Calculated properties

As measured, BN (3-layer polytype, R3m) at ambient pressure has an optical gap of 5.95 eV (8 K, micro-photoluminescence). At the LDA level, rhombohedral BN (at a pressure of 3 GPa) shows a computed band-gap energy of 3.8 eV.

Experiment gives unstrained ZrC (Fm-3m) a zone-centre TO phonon of 434 cm⁻¹ (zone-centre optical mode, TO and LO not distinguished). According to PBEsol, B1 ZrC (-2% [111] uniaxial strain) (remark: without LO-TO splitting) has a highest Γ-point phonon frequency of 456 cm-1.

According to r²SCAN+rVV10, ZrVSe2Te2 in P2/m, monoclinic has a net magnetization of 0.2 μ_B/atom.

According to r²SCAN, Sr2AlNbO6 in Fm-3m, cubic (+1.6% [110] uniaxial strain) has a lowest Γ-point phonon frequency excluding acoustic modes (imaginary reported as negative) of 16.06 cm-1, a mean electronic dielectric constant ε∞ of 4.237 and an isotropically averaged refractive index n(λ → ∞) of 2.058.

At the DSH level, ordered Al0.5In1.5SiS in C2, monoclinic shows a computed band-gap energy of 1.6 eV.

According to LDA, La2YScO6 in P-6m2, hexagonal has a bulk modulus B of 119 GPa.

At the r²SCAN level, IrAl in P3m1, trigonal shows an electron-phonon resistivity at 300 K of 20 micro-ohm cm.

According to PET-MAD-S 1.6 (machine-learned potential), HfZrVN3 in P-6m2, hexagonal has a volume of 11 A^3/atom.

According to MACE-MPA-0 (machine-learned potential), TaAuCo in P6_3/mmc, hexagonal has a volume of 15 A^3/atom.

At the PBEsol+SOC level, Rb2AuBr in Fm-3m, cubic shows an electron effective mass of 0.49 m_e.

At the r²SCAN level, ordered Cd0.75Zn0.25O in Cmmm, orthorhombic shows a volume of 12 A^3/atom.

According to r²SCAN, Ga7P3As3Sb in R3m (+2.4% uniaxial strain along [0001]) has a unit-cell parameter a of 3.973 Å, a c-axis length of 70.13 Å, a crystal density of 4.821 g/cm^3, an average nearest-neighbor distance of 2.429 Å, a shortest Ga–neighbor distance in the first coordination shell of 2.378 Å and a longest Ga–neighbour distance in the first coordination sphere of 2.682 Å.

At the r²SCAN level, Ba2IrZnN in P4/mmm, tetragonal (+1% [110] uniaxial strain) shows a volume of 25 A^3/atom.

According to r²SCAN, Ru4NiRh3P4 in P-43m (remark: doubtful) has a mean density of states in a window of roughly ±0.4 eV centred on EF of 0.688 states/eV per atom.

According to PET-MAD-S 1.6 (machine-learned potential), Pd2Zn3 in R-3m, rhombohedral has a bulk modulus B of 118 GPa.

According to PBEsol, ordered NaMg0.5Zn0.5As in P-4m2, tetragonal has a computed band-gap energy of 0.3 eV.

According to PBEsol, Ba2Cu2In in Immm, orthorhombic (remark: without LO-TO splitting) has a highest Γ-point phonon frequency of 118 cm-1.

At the LDA level, InSiO3 in P-31m shows a bulk modulus B of 133 GPa.

At the PBEsol level, beta-ZrMo2O8 (remark: without LO-TO splitting) shows a highest Γ-point phonon frequency of 1004 cm-1.

At the Stillinger-Weber (force field) level, Cd3ZnSe3Te in P3m1 shows a GH of 28.82 GPa, a VRH Young's modulus of 73.40 GPa, a single-crystal elastic constant C11 of 92.00 GPa, a single-crystal elastic constant C12 of 34.97 GPa, a single-crystal elastic constant C13 of 32.61 GPa and a single-crystal elastic constant C33 of 101.6 GPa.

According to PBEsol, Pt2SO in Fmmm, orthorhombic has a bulk modulus B of 163 GPa.

According to PBEsol+DMFT, ScRu2GeP in I4mm, tetragonal has a computed band-gap energy of 0.0 eV.

According to r²SCAN, LaBiInS4Cl in Cm has an ε(0) of 29.

At the PBEsol level, Sn2CN4 in Aea2, orthorhombic shows a lowest Γ-point phonon frequency excluding acoustic modes (imaginary reported as negative) of 37.04 cm-1, a mean electronic dielectric constant ε∞ of 4.475 and an isotropically averaged refractive index n(λ → ∞) of 2.115.

According to PBEsol, Ta3W2V in P4/mmm, tetragonal (remark: without LO-TO splitting) has a highest Γ-point phonon frequency of 240 cm-1.

According to r²SCAN+rVV10, RePd8 in I4/mmm has a volume of 15 A^3/atom.

According to r²SCAN, LaTiC in Pmmn, orthorhombic (remark: doubtful) has an isotropically averaged Drude plasma energy of 2.961 eV.

According to HSE06, AuCuHgGeS4 in I-4, tetragonal has a computed minimum direct band gap of 0.731 eV and a direction-averaged hole mass mh (harmonic mean) of 0.270 m_e.

According to PBEsol, B2NP in R3m (+1.5% biaxial strain in the (10-10) plane) has an elastic strain energy of 6.617 meV atom⁻¹ and an average in-plane normal stress (+ tensile, − compressive) of 8.067 GPa.

At the LDA level, CdSiN2 in I-42d (remark: without LO-TO splitting) shows a highest Γ-point phonon frequency of 910 cm-1.

At the MACE-MPA-0 (machine-learned potential) level, Ge7Sb in R3m, rhombohedral (remark: doubtful: the cell and its end members may not have kept one structure) shows an enthalpy of mixing ΔH_mix with respect to pure R-3m antimony and R-3m germanium of 28.66 meV atom⁻¹.

According to PBEsol, ZrCo2BSi in I4mm has a single-crystal elastic constant C33 of 344.7 GPa, a single-crystal elastic constant C44 of 156.4 GPa, an isotropically averaged Drude plasma energy of 4.325 eV, an in-plane Drude plasma frequency of 3.603 eV, a c-axis unscreened plasma energy of 5.492 eV and a direction-averaged ρλ of 12.03 10⁻¹⁶ Ω m².